Within PET-MAD-S 1.6 (machine-learned potential), B3N2P (#119) (biaxially strained by -1.5% in the (110) plane) is found to have a strain energy of 7.051 meV/atom and an average in-plane stress (tensile positive) of -10.11 GPa.
Within WC, Sc6Al2CN (#225) (+2.4% axial strain along [111] at fixed cross-section) is found to have a DOS within ~0.2 eV of EF of 0.348 states/eV per atom.
Sc4As3Se (#65) was studied in LAK, where its calculated E_gap equals 0.0 eV.
HfMoN (P4/nmm) was studied in PET-MAD-S 1.6 (machine-learned potential) (remark: without LO-TO splitting), where its highest phonon wavenumber at q = 0 (without LO–TO splitting) equals 592 cm^-1.
Within rigid-ion Morse (force field), CaTiO3 (#148) is found to have a cell volume per atom of 12 Å^3/atom. As measured, CaTiO3 (Pnma) has a volume of 11.17 Å³/atom (298 K, diffraction).
Within SevenNet-0 (machine-learned potential), MoW2Co (#40) is found to have a Hill shear modulus of 80.97 GPa, a VRH-averaged elastic modulus E of 224.4 GPa, a max. Γ phonon freq. (computed cell) of 286.0 cm^-1, an excess enthalpy over a mechanical mixture of Pm-3n Mo3Co and Pm-3n W3Co of -24.83 meV/atom, a Hill-averaged Poisson ratio of 0.386 and a polycrystalline longitudinal sound velocity of 5.456 km/s.
K2NaLiS2 (#115) was studied in PBEsol, where its incompressibility equals 28 GPa.
Pd2In3 (#164) (+2.4% axial strain in the [0001] direction) was studied in MACE-MPA-0 (machine-learned potential), where its strain energy equals 4.204 meV/atom and its stress along the uniaxial loading direction (positive for tension) equals 2.565 GPa.
Ni2Ag2SnSb (#99) (using the Ag2Au2SnSb cell parameters) was studied in MACE-MPA-0 (machine-learned potential) (remark: without LO-TO splitting), where its highest phonon wavenumber at q = 0 (without LO–TO splitting) equals 129 cm^-1.
Within PBEsol, Ba4H4ICl3 (#107) is found to have an incompressibility of 34 GPa.
SrLaAg2Ga2 (#164) (-1.2% axial strain in the [11-20] direction) was studied in vdW-DF-C09 (remark: doubtful: it relaxed to a cell whose proportions differ from the given one's by over 8%), where its cell volume per atom equals 24 Å^3/atom.
MgAl2Te4 (#97) was studied in TPSS (remark: doubtful: it includes the strain energy of another functional's geometry), where its enthalpy of formation equals -0.5 eV/atom.
Within r2SCAN, zinc-blende GaN (F-43m) (-1.2% biaxial strain in the (110) plane) is found to have a theoretical density of 6.218 g/cm^3, an avg. NN distance rNN of 1.932 Å, a shortest N–neighbor distance in the first coordination shell of 1.932 Å, a maximum first-shell bond length around nitrogen of 1.941 Å and a strain component in the direction normal to (110) of 0.699 %. Experimentally, unstrained GaN (zincblende, F-43m) has a density of 6.095 g/cm³.
HfMoN2 (#174) was studied in PET-OMAD-S (machine-learned potential), where its incompressibility equals 272 GPa.
Within PBEsol, Nb2Ni4Al3Ge3 (#139) (at p = 10 GPa) (remark: without LO-TO splitting) is found to have a highest phonon wavenumber at q = 0 (without LO–TO splitting) of 361 cm^-1.
RuAuZn2 (P4/mmm) was studied in r2SCAN, where its intrinsic resistivity at 300 K equals 6 micro-ohm cm.
Ti2VGe2Si4 (#21) was studied in revTPSS, where its cell volume per atom equals 14 Å^3/atom.
TaWTi2C4 (#160) was studied in vdW-DF3-opt1, where its enthalpy of formation equals -0.7 eV/atom.
Within PBEsol, MgTl2Cl4 (C2/m) is found to have a hole effective mass (harmonic mean over directions) of 0.948 m0, a Hill shear modulus of 10.59 GPa, a VRH-averaged elastic modulus E of 26.53 GPa, a Hill-averaged Poisson ratio of 0.252, a polycrystalline longitudinal sound velocity of 2.462 km/s and a vt (polycrystal) of 1.417 km/s.
K2TlInI4 (P2/m) was studied in MACE-MPA-0 (machine-learned potential) (remark: without LO-TO splitting), where its highest phonon wavenumber at q = 0 (without LO–TO splitting) equals 106 cm^-1.
Li2AlInSeS3 (#1) was studied in PBEsol, where its low-frequency dielectric constant equals 8.
TiZn5 (#10) was studied in PBEsol, where its DOS within ~0.4 eV of EF equals 0.454 states/eV per atom.
Nb2MoPt (#225) was studied in LAK, where its cell volume per atom equals 18 Å^3/atom.
HfVI6 (C2/m) (-0.75% biaxial strain in the (0001) plane) was studied in rVV10, where its cell volume per atom equals 36 Å^3/atom.